Within revTPSS, rhombohedral ordered Ga0.8Al0.2As0.6Sb0.4 (R3m) is found to have a computed electronic band gap of 0.0 eV.
TiCoAl (Cmcm) was studied in HSE12, where its computed electronic band gap equals 0.0 eV.
rhombohedral ordered Mg0.25Cd0.25Hg0.5Te(11-20) surface (R3m) (thickness t = 4.6 Å) was studied in HSE12, where its computed electronic band gap equals 2.7 eV.
laurionite-type BaHOCl(010) surface (thickness t = 7.1 Å) was studied in GGA-PBEsol, where its computed electronic band gap equals 4.4 eV.
Ba5SrS6 (C2/m) was studied in HSE06, where its computed electronic band gap equals 3.2 eV.
Within HSE06, orthorhombic V3B3C(001) surface (Cmcm) (thickness t = 4.4 Å) is found to have a computed electronic band gap of 0.0 eV.
Within HISS, orthorhombic CaMnOS(100) surface (Cmc2_1) (thickness t = 9.4 Å) (remark: not the ground state) is found to have a computed electronic band gap of 3.2 eV.
Within PBEsol+DMFT, hexagonal CrPdAs(10-10) surface (P-62m) (thickness t = 5.6 Å) is found to have a computed electronic band gap of 0.0 eV.
Within GGA-PBEsol, rhombohedral LaCuO3 is found to have a computed electronic band gap of 0.0 eV.
Within rev-vdW-DF2, triclinic ordered MoOBr1.5Cl2.5 (P1) is found to have a computed electronic band gap of 0.8 eV.
Within r²SCAN, cubic Ti6In2N (Fm-3m) is found to have a computed electronic band gap of 0.0 eV.
monoclinic VSnSe4 (P2/m) was studied in HSEsol, where its computed electronic band gap equals 0.0 eV.
Within PBEsol+SOC, tetragonal Fe2PdNi2(100) surface (P4/mbm) (thickness t = 6.7 Å) is found to have a computed electronic band gap of 0.0 eV.
Within GGA-PBEsol, a (0001)-oriented film of MgFe6Ge4 (thickness t ≈ 13 Å (ordered-cell indices), Sn substitution at the outermost Ge sites) is found to have a computed electronic band gap of 0.0 eV.
Within HSE06, the (100) surface of YAgS2 (C2) (13.3 Å film) is found to have a computed electronic band gap of 2.7 eV.
A (10-10)-oriented film of Sc3Ga (ca. 11 Å thick, outermost scandium exchanged for titanium) was studied in GGA-PBEsol, where its computed electronic band gap equals 0.0 eV.
monoclinic Bi2Se3(100) surface (P2_1/m) (thickness t = 7.2 Å) was studied in HSEsol, where its computed electronic band gap equals 1.6 eV. In the lab, bulk Bi2Se3 (tetradymite, R-3m) shows a band gap of 0.27 eV (298 K).
triclinic KAgReBr3Cl3 (P1) was studied in HSE06 (remark: doubtful), where its computed electronic band gap equals 2.4 eV.
orthorhombic CsK2Au2(100) surface (Cmc2_1) (thickness t = 5.1 Å) was studied in HSE12s, where its computed electronic band gap equals 0.0 eV.
Within HLE16, monoclinic Pb6S5Se (C2/m) is found to have a computed electronic band gap of 1.6 eV.
monoclinic Ba4PtP(001) surface (C2/c) (thickness t = 9.5 Å) was studied in HSE06, where its computed electronic band gap equals 0.0 eV.
Within rev-vdW-DF2, a freestanding sheet of orthorhombic PtS2 (Pbca) (2 layers thick) is found to have a computed electronic band gap of 1.5 eV. Experimentally, PtS2 (1T layered, P-3m1) has a band gap of 1.03 eV (few layers, film, 3.8 nm, 77 K, STS).
tetragonal ScMn2Ga4 (I4/mmm) was studied in SOGGA, where its computed electronic band gap equals 0.0 eV.
monoclinic Sr3Cu2Ga7(100) surface (C2/m) (thickness t = 4.6 Å) was studied in GGA-PBEsol, where its computed electronic band gap equals 0.0 eV.
tetragonal NbRhAu(100) surface (I4mm) (thickness t = 8.4 Å) was studied in GGA-PBEsol, where its computed electronic band gap equals 0.0 eV.
orthorhombic CaIrGa4(001) surface (Pmma) (thickness t = 13.8 Å) was studied in HSE06, where its computed electronic band gap equals 0.0 eV.
CsCl-type ScIr(110) surface (thickness t = 13.5 Å) was studied in HSE06, where its computed electronic band gap equals 0.0 eV.
tetragonal Au3InSb2(110) surface (I4/mmm) (thickness t = 8.4 Å) was studied in LDA, where its computed electronic band gap equals 0.0 eV.
Within HSE12s, a (100)-oriented film of Zn2Ge3O8 (thickness t ≈ 10 Å (ordered-cell indices), Mg substitution at the outermost Zn sites) is found to have a computed electronic band gap of 5.0 eV.
A freestanding sheet of monoclinic ordered W0.6Mo0.4S1.2Se0.8 (Cm) (2 layers thick) was studied in r²SCAN+rVV10, where its computed electronic band gap equals 1.4 eV.
Within HSE06, orthorhombic YIrGa(001) surface (Pnma) (thickness t = 7.7 Å) is found to have a computed electronic band gap of 0.0 eV.
Within LDA, chalcopyrite AgAlTe2 is found to have a computed electronic band gap of 1.1 eV. In the lab, it shows a band gap of 2.27 eV (chalcopyrite, direct).